| formula | space group | case | experiment | theory | remark | result |
|---|---|---|---|---|---|---|
| stannite-type copper zinc germanium sulfide | - | ruthenium replacing copper, 1/8 substitution | undoped Cu2ZnGeS4 (stannite, I-42m): band gap = 2.25 eV (300 K, direct) | PBE0 | - | calculated largest energy gap near the Fermi level 1.771 eV; calculated HOMO-LUMO energy gap ΔE$_{HL}$ 1.771 eV; total magnetization of the cell 3 Bohr magnetons; maximum local spin moment 1.902 Bohr magnetons |
| ordered ReS1.5Te0.5 | P-1 | I_{S} (site 2 of 3), 1 in every 18 substituted | - | DD-RSH-CAM | doubtful | calculated largest energy gap near the Fermi level 0.761 eV |
| 2H-copper aluminum oxide | P6$_3$/mmc | - | - | HSE06 hybrid DFT | - | calculated largest energy gap near the Fermi level 3.499 eV; calculated HOMO-LUMO energy gap ΔE$_{HL}$ 3.499 eV |
| Sr3Gd4O9 | R3 | neutral Sr interstitial, 32-atom cell | - | DD-r2SCANH | - | calculated largest energy gap near the Fermi level 3.763 eV; calculated HOMO-LUMO energy gap ΔE$_{HL}$ 0.458 eV; total magnetization of the cell 56 Bohr magnetons; maximum local spin moment 7.010 Bohr magnetons |
| Cd2OS | Pnma | neutral Cd vacancy (4-fold site), 32-atom cell | - | HSE06 hybrid DFT | doubtful: the moment doesn't fit the electron count, so bands are partly filled on this k-mesh | calculated largest energy gap near the Fermi level 0.949 eV; calculated HOMO-LUMO energy gap ΔE$_{HL}$ 0.000 eV; total magnetization of the cell 0.505 Bohr magnetons; maximum local spin moment 0.160 Bohr magnetons |
| ordered BiSbSe$_{1.5}$Te$_{1.5}$ | - | isolated sheet | - | HSE06 hybrid DFT | - | calculated largest energy gap near the Fermi level 0.864 eV; calculated HOMO-LUMO energy gap ΔE$_{HL}$ 0.864 eV |
| Cu$_2$GeSe$_3$ (copper germanium selenide) | Cmc2$_1$ | sulfur replacing selenium (next to 3 Cu and 1 Ge), 1/18 substitution | undoped Cu2GeSe3 (Imm2): band gap = 0.8 eV (thermal gap) | HSE06 hybrid DFT | - | calculated largest energy gap near the Fermi level 0.811 eV; calculated HOMO-LUMO energy gap ΔE$_{HL}$ 0.811 eV |
| Sc$_6$AlN$_7$ | R-3 | - | - | r2SCAN+D3(BJ) | - | calculated largest energy gap near the Fermi level 0.555 eV; calculated HOMO-LUMO energy gap ΔE$_{HL}$ 0.555 eV |
| NaHSe (sodium hydrogen selenide) | Ama2 | - | - | M08-SO | - | calculated largest energy gap near the Fermi level 5.181 eV; calculated HOMO-LUMO energy gap ΔE$_{HL}$ 5.181 eV |
| IrSF | R3m | iodine replacing sulfur, 1/16 substitution | - | HSE06+D3(BJ) | - | calculated largest energy gap near the Fermi level 1.596 eV; calculated HOMO-LUMO energy gap ΔE$_{HL}$ 0.000 eV; total magnetization of the cell 1 Bohr magnetons; maximum local spin moment 0.192 Bohr magnetons |
| Hg3Zn5S3Se5 | P3m1 | neutral S vacancy (site 3 of 3), 48-atom cell | - | HISS | - | calculated largest energy gap near the Fermi level 1.301 eV; calculated HOMO-LUMO energy gap ΔE$_{HL}$ 1.301 eV |
| ordered InP$_{0.5}$As$_{0.5}$ | Cm | - | - | r2SCAN meta-GGA | - | calculated largest energy gap near the Fermi level 0.512 eV; calculated HOMO-LUMO energy gap ΔE$_{HL}$ 0.512 eV |
| AgBC$_4$N$_4$ (silver tetracyanoborate) | P-43m | tellurium replacing boron, 1/4 substitution | - | DFT (PBEsol) | - | calculated largest energy gap near the Fermi level 1.953 eV; calculated HOMO-LUMO energy gap ΔE$_{HL}$ 0.380 eV |
| La$_2$ScFeO$_6$ | P-1 | neutral lithium interstitial defect, 30-atom supercell | - | HSE06 hybrid DFT | not the ground state; doubtful | calculated largest energy gap near the Fermi level 1.211 eV |
| ordered GaP$_{0.75}$As$_{0.25}$ | Cmc2$_1$ | - | GaP0.75As0.25 (alloy, F-43m): band gap = 2.12 eV (300 K, indirect, single-crystal epitaxial film, optical measurement) | HSE06 hybrid DFT | - | calculated largest energy gap near the Fermi level 1.936 eV; calculated HOMO-LUMO energy gap ΔE$_{HL}$ 1.936 eV |
| CsRbAuP | Amm2 | germanium replacing phosphorus (6-fold site), 1/8 substitution | - | DD-RSH-CAM | - | calculated largest energy gap near the Fermi level 1.345 eV; calculated HOMO-LUMO energy gap ΔE$_{HL}$ 1.345 eV; total magnetization of the cell 1 Bohr magnetons; maximum local spin moment 0.263 Bohr magnetons |
| Cu$_3$As$_2$O$_8$ | P-1 | silicon replacing arsenic, 1/4 substitution | - | r2SCAN+rVV10 | not the ground state | calculated largest energy gap near the Fermi level 0.889 eV; calculated HOMO-LUMO energy gap ΔE$_{HL}$ 0.075 eV |
| CuSbS2 | P-1 | neutral S vacancy (3-fold site), 32-atom cell | undoped CuSbS2 (phase not stated): band gap = 1.55 eV (300 K, indirect, optical absorption) | HSE06 hybrid DFT | - | calculated largest energy gap near the Fermi level 1.418 eV; calculated HOMO-LUMO energy gap ΔE$_{HL}$ 1.418 eV |
| MgSnC$_2$O$_6$ | R-3 | neutral vacancy on the carbon sublattice, 40-atom supercell | - | HSE06 hybrid DFT | - | calculated largest energy gap near the Fermi level 3.074 eV; calculated HOMO-LUMO energy gap ΔE$_{HL}$ 0.890 eV |
| ScTl$_2$InBr$_6$ | R3 | chlorine replacing bromine (site 2 of 2), 1/18 substitution | - | HISS | - | calculated largest energy gap near the Fermi level 3.851 eV; calculated HOMO-LUMO energy gap ΔE$_{HL}$ 3.851 eV |
| Cr2TiO4 | C2/c | neutral O vacancy, 28-atom cell | - | HSE06 hybrid DFT | - | calculated largest energy gap near the Fermi level 2.485 eV; calculated HOMO-LUMO energy gap ΔE$_{HL}$ 2.485 eV; total magnetization of the cell 0.000 Bohr magnetons; maximum local spin moment 3.229 Bohr magnetons |
| AuCuGa$_2$O$_4$ | P-6m2 | - | - | HSE06 hybrid DFT | - | calculated largest energy gap near the Fermi level 1.530 eV; calculated HOMO-LUMO energy gap ΔE$_{HL}$ 1.530 eV |
| ordered AlP$_{0.2}$Sb$_{0.8}$ | I-4 | neutral antimony-on-aluminum antisite defect (next to 4 Sb), 40-atom supercell | - | DFT-LDA | - | calculated largest energy gap near the Fermi level 0.661 eV; calculated HOMO-LUMO energy gap ΔE$_{HL}$ 0.281 eV |
| ordered Hg$_{0.5}$Zn$_{0.5}$S$_{0.75}$Se$_{0.25}$ | Pm | tellurium replacing sulfur (site 2 of 3), 1/12 substitution | - | HSE06 hybrid DFT | - | calculated largest energy gap near the Fermi level 1.227 eV; calculated HOMO-LUMO energy gap ΔE$_{HL}$ 1.227 eV |
| SnS2 | R-3m | - | SnS2 (P-3m1): band gap = 2.34 eV (indirect absorption edge at 5-300 K) | GW (G0W0 from PBEsol) | - | calculated largest energy gap near the Fermi level 2.146 eV; calculated HOMO-LUMO energy gap ΔE$_{HL}$ 2.146 eV |
| cubic WSnO$_4$ | - | aluminum replacing tin, 1/4 substitution | undoped WSnO4 (β, P213): band gap = 2.7 eV (approximate) | PBE0 | doubtful | calculated largest energy gap near the Fermi level 2.930 eV |
| Ca$_2$PbI$_6$ | P-31m | - | - | r2SCAN+rVV10 | - | calculated largest energy gap near the Fermi level 3.671 eV; calculated HOMO-LUMO energy gap ΔE$_{HL}$ 3.671 eV |
| johannsenite (CaMnSi$_2$O$_6$) | - | vanadium replacing silicon, 1/8 substitution | - | optPBE-vdW | not the ground state | calculated largest energy gap near the Fermi level 0.647 eV; calculated HOMO-LUMO energy gap ΔE$_{HL}$ 0.647 eV |
| ordered Cd$_{0.625}$Hg$_{0.25}$Zn$_{0.125}$S | P1 | - | - | HISS | - | calculated largest energy gap near the Fermi level 2.201 eV; calculated HOMO-LUMO energy gap ΔE$_{HL}$ 2.201 eV |
| thortveitite (scandium disilicate) | C2/m | lead replacing silicon, 1/6 substitution | - | r2SCAN meta-GGA | - | calculated largest energy gap near the Fermi level 3.208 eV; calculated HOMO-LUMO energy gap ΔE$_{HL}$ 3.208 eV |
| Fr$_2$NaFeCl$_6$ | Fm-3m | - | - | MS1 | - | calculated largest energy gap near the Fermi level 1.706 eV; calculated HOMO-LUMO energy gap ΔE$_{HL}$ 1.706 eV |
| CsMgH$_3$ | R-3m | - | - | DD-r2SCANH | - | calculated largest energy gap near the Fermi level 4.894 eV; calculated HOMO-LUMO energy gap ΔE$_{HL}$ 4.894 eV |